First-principles data

crystal & space group & case & experimental value & theory & remark & result \\
\hline
Pu3Pb & Pm-3m & - & volume = 26.57 Å³/atom (diffraction) & r2SCAN & - & volume 27.9 Å³ per atom \\
CaSb2O4 & C2/m & - & - & r2SCAN+rVV10 & - & calculated E_gap 3.04 eV \\
strontium dichromate & Cmme & no spin & - & r2SCAN & - & formation enthalpy -2.19 eV/atom \\
ScOs3B4 & Cmcm & - & volume = 10.68 Å³/atom (diffraction) & r2SCAN & - & volume 10.7 Å³ per atom \\
CaMgTl2 & Fm-3m & - & - & r2SCAN & - & D_calc 7.57 g/cm^3; ΔE vs. competing phases -26 meV atom⁻¹; cohesion energy 2.32 eV/atom; N(EF) 0.22 per eV per atom \\
AgAl3S5 & P3m1 & - & - & r2SCANh & - & net magnetic moment μ 0.00 μB/atom \\
Cr3Ir & Pm-3n & - & - & PBE & - & D_calc 11.36 g/cm^3; ΔE vs. competing phases 41 meV atom⁻¹; cohesion energy 5.00 eV/atom; N(EF) 1.24 per eV per atom \\
K2Cd3Te4 & P4_2/nnm & - & - & r2SCAN+rVV10 & - & formation enthalpy -0.77 eV/atom \\
Cs2PdI6 & I4/mmm & - & - & HSE06 & - & calculated direct band gap 1.29 eV \\
BiB2O4Br & P-1 & - & - & HSE06 & - & calculated E_gap 4.05 eV \\
PtSnS & Pmn21 & - & - & PBE & - & volume 20.6 Å³ per atom \\
Fe5B2P & I4/mcm & - & - & PBE & - & formation enthalpy -0.39 eV/atom \\
NaCo2CrS4 & P3m1 & - & - & r2SCAN & - & D_calc 3.72 g/cm^3; ΔE vs. competing phases 24 meV atom⁻¹; cohesion energy 4.09 eV/atom \\
Li4Rh8Sn3 & Pm-3m & - & - & r2SCAN & - & formation enthalpy -0.28 eV/atom \\
ZrVW & Imma & - & - & PBE & - & volume 17.6 Å³ per atom \\
OH3Cl & R3m & - & - & PBE & - & volume 14.6 Å³ per atom \\
Sc4Pt7Ga6 & Im-3m & - & - & PBEsol & - & volume 16.1 Å³ per atom \\
Tb2CuAuZn2 & Pmc2_1 & - & - & PBE & - & formation enthalpy -0.51 eV/atom \\
AgInAl4Se8 & C2 & - & - & HSEsol & - & net magnetic moment μ 0.00 μB/atom \\
HgTiO3 & R-3c & - & - & HSE06 & - & calculated E_gap 2.86 eV \\
LiFeSi2O6 & P2_1 & - & - & r2SCAN+U & - & net magnetic moment μ 0.00 μB/atom \\
calcite-type aluminium orthoborate & - & - & - & r2SCAN & - & net magnetic moment μ 0.00 μB/atom \\
MgV2O5 & Cmcm & - & - & r2SCAN+U & - & D_calc 3.39 g/cm^3; ΔE vs. competing phases 18 meV atom⁻¹ \\
Cu2GaAlSe4 & P222_1 & - & - & r2SCAN+rVV10 & - & net magnetic moment μ 0.00 μB/atom \\
La2Bi2Ti3O12 & Fmm2 & - & - & r2SCAN & - & D_calc 7.01 g/cm^3; ΔE vs. competing phases -2 meV atom⁻¹; cohesion energy 6.18 eV/atom \\
LaBC2N2 & C2/m & - & - & r2SCAN & - & volume 15.0 Å³ per atom \\
Ti5Nb8 & I4/m & - & - & PBEsol & - & D_calc 7.32 g/cm^3; N(EF) 1.71 per eV per atom \\
AmIn & P4/mmm & - & - & r2SCAN & - & volume 29.3 Å³ per atom \\
NaFe4ScO8 & R3m & - & - & r2SCAN & - & D_calc 4.40 g/cm^3; ΔE vs. competing phases 102 meV atom⁻¹; cohesion energy 5.32 eV/atom \\
Mg2SiC2 & Ibam & - & - & HSEsol & - & calculated E_gap 2.31 eV \\
Ta3Co3C & Fd-3m & - & - & r2SCAN & the magnetic order is undecided & site magnetic moment (max.) 1.72 μB; spontaneous magnetization 0.55 T; abs((N_↑ − N_↓)/(N_↑ + N_↓)) at EF 0.0 % \\
cobalt sulfoantimonide & P2_13 & gap: own, wavelength: 589, thickness: 500 & - & r2SCAN with independent particles and r2SCAN's gap, where absorption reaches 1 per μm & by direct transitions alone, 0.20 eV above the indirect gap & photon energy at which the absorption coefficient reaches 1 μm⁻¹ 1.01 eV \\